DFT results

According to DFT (r2SCAN), LaRhAl4Si2 (P4/mmm) has a unit-cell parameter a of 4.255 angstrom, a c-axis length of 8.013 angstrom, a crystal density of 4.645 g/cc and a mean nearest-neighbor separation of 2.550 angstrom.

According to HSE06+D3, C20H14N2 (P-1, No. 2) (at 2 GPa) has a longest C–X distance (X = first-shell neighbor) of 1.426 angstrom and a ΔV/V0 of -9.923 %.

At the DFT (PBEsol) level, NbSi8Ta6Zr3 (P1, No. 1) shows a crystal density of 9.636 g/cc, a mean nearest-neighbor separation of 2.544 angstrom, a unit-cell parameter a of 6.638 angstrom, a cell length b of 6.789 angstrom, a c-axis length of 6.795 angstrom and a mean Nb-site bond distance (CN = 7) of 2.787 angstrom.

At the MACE-MPA-0 (machine-learned potential) level, CdGeMn (P4/nmm, No. 129) shows a heat of formation of 0.0 eV atom⁻¹.

At the DFT (PBEsol) level, La2Rh2SiGeN2 (Imma) (at 5 GPa) shows a cell volume per atom of 16 Å3/atom.

At the hybrid DFT (HSE06) level, HgSSe4Zn4 (I-4m2, No. 119) shows a calculated VBM–CBM gap of 1.8 eV.

At the DFT (r2SCAN) level, Cu3Te2 (Cmcm, No. 63) shows a calculated VBM–CBM gap of 0.0 eV.

According to DFT (r2SCAN), CrRh3 (Pmmn) has an average DOS within approximately ±0.2 eV of the Fermi level of 1.032 states/eV per atom.

According to PET-OMAD-S (machine-learned potential), PtS2Sc6 (P-62m, No. 189) has a lowest optical phonon frequency at Γ (imaginary shown as negative) of 77.19 1/cm.

At the DFT (PBEsol) level, Ge4Ni3Pt3 (Cm, No. 8) (at 10 GPa) shows a cell volume per atom of 14 Å3/atom.

According to hybrid DFT (HSE06), Ba2Zn7Al (P-4m2) has a heat of formation of -0.2 eV atom⁻¹.

At the DFT (r2SCAN) level, Nb5Pb (Cmmm) (+3.6% shear strain between [001] and [100]) shows a mean nearest-neighbor separation of 2.833 angstrom, a shortest Pb–neighbor distance in the first coordination shell of 2.870 angstrom and a longest Pb–X distance (X = first-shell neighbor) of 3.498 angstrom.

At the DFT (PBEsol) level, Ca2CuNi2 (Immm, No. 71) shows a bulk modulus K of 72 GPa.

At the DFT-LDA level, Nb2SnVS8 (Pmm2) (remark: doubtful) shows a magnetic moment per atom of 0.1 μB/atom.

When AuTi (Pm-3m) at ambient pressure is measured, the volume is 17.23 Å³/atom (diffraction). At the CHGNet 0.3.0 (machine-learned potential) level, B2 AuTi (at 2.5 GPa) shows a cell volume per atom of 17 Å3/atom.

According to DFT (PBEsol), Au2MnS3SiTe (Cm, No. 8) has an average DOS within approximately ±0.2 eV of the Fermi level of 0.059 states/eV per atom, a spin polarization around the Fermi energy of 3.16 % and a highest spin moment of any atom of 3.997 μB.

According to hybrid DFT (HSE06), CoFeSi (Pnma, No. 62) (at 2.5 GPa) (remark: doubtful: the run may have ended in a false, metastable or unconverged electronic or spin state) has a magnetic moment per atom of 1.2 μB/atom.

According to DFT (r2SCAN), CoGe2Hf2NiSi2 (P1, No. 1) (P1 order with 50% unlike pairs) has an average DOS within approximately ±0.4 eV of the Fermi level of 0.354 states/eV per atom and an energy difference ΔE with respect to the Pm arrangement having 75% dissimilar-atom pairs of 2.168 meV per atom.

According to DFT (r2SCAN), SrAuGe2 (Cmcm) (-1% biaxial strain in the (001) plane) has a calculated VBM–CBM gap of 0.0 eV.

At the DFT-LDA level, Cs2PbSi (Cmcm, No. 63) shows an average DOS within approximately ±0.2 eV of the Fermi level of 0.718 states/eV per atom.

According to SevenNet-0 (machine-learned potential), Cu8V (I4/mmm, No. 139) (+4.5% uniaxial strain along [001]) (remark: not the ground state) has an elastic strain energy of 5.129 meV per atom and a tension-positive uniaxial stress of 3.163 GPa.

At the hybrid DFT (HSE06) level, Ba2HfZrF12 (C222) (+1.5% biaxial strain in the (100) plane) shows a unit-cell parameter a of 7.579 angstrom, a cell length b of 11.54 angstrom, a c-axis length of 5.619 angstrom, a crystal density of 5.219 g/cc, a mean nearest-neighbor separation of 2.157 angstrom and a shortest Zr–neighbor distance in the first coordination shell of 2.044 angstrom.

At the DFT (r2SCAN) level, L21 AlMn2V (remark: doubtful) shows a cell volume per atom of 14 Å3/atom.

In experiments on Al (Fm-3m), the Debye temperature is 428 K (compiled low-temperature limit). According to EAM (force field), face-centered cubic Al has a θD from the mean sound velocity of 451.0 K.